compound & space group & system & functional & remark & result & measured \\
\hline
monoclinic ScInN$_2$ & No. 6 & +3% uniaxial deformation along [100] & r2SCANh & - & computed smallest direct gap 2.655 eV & - \\
AgInSn2 & P-6m2 & - & WC & doubtful & density of states within about 0.2 eV of the Fermi level 0.433 states/eV per atom & - \\
Li2TaNbO6 & R3 & +2% biaxial strain in the (0001) plane & PBEsol & - & volume 11 Å³ per atom & - \\
tetragonal Ti$_4$Ru$_5$Ni & No. 123 & - & PBEsol & - & density of states within about 0.2 eV of the Fermi level 0.782 states/eV per atom; spin polarisation near the Fermi level -12.63 % & - \\
monoclinic Ba$_3$SrCrO$_6$ & No. 15 & - & r2SCAN & - & largest spin moment on one atom 2.050 μB & - \\
tetragonal SrFeO$_2$ & No. 123 & +2.4% (001) biaxial strain & PBE & - & density of states within about 0.2 eV of the Fermi level 0.483 states/eV per atom; mean Fermi velocity 3.230 10⁵ m/s; spin polarisation near the Fermi level -69.36 %; largest spin moment on one atom 2.897 μB & unstrained SrFeO2 (P4/mmm): ordered moment 3.6 μB (for Fe, 10 K, neutron powder diffraction) \\
Zn3SeTe2 & Imm2 & - & PBEsol & - & transverse speed of sound in a polycrystal 2.120 km/s; elastic Debye temperature 237.9 K & - \\
monoclinic AuSbBr$_4$ & No. 10 & at 1 GPa & PET-OMAD-S (machine-learned potential) & - & volume 29 Å³ per atom & - \\
orthorhombic Sc$_5$In$_2$N$_7$ & No. 71 & - & PET-OMAD-S (machine-learned potential) & - & lowest optical phonon at the zone centre (negative if imaginary) 93.11 cm⁻¹ & - \\
monoclinic ZrWSe$_2$Te$_2$ & No. 10 & - & PBEsol & - & mean distance from the W site to its 6 nearest neighbours 2.627 Å & - \\
monoclinic Ti$_4$Si$_3$Ge & No. 10 & -1.5% uniaxial deformation along [100] & LDA & - & density of states within about 0.2 eV of the Fermi level 0.534 states/eV per atom & - \\
rhombohedral perovskite KNbO$_3$ & - & - & r2SCAN & - & lowest optical phonon at the zone centre (negative if imaginary) 187.0 cm⁻¹ & - \\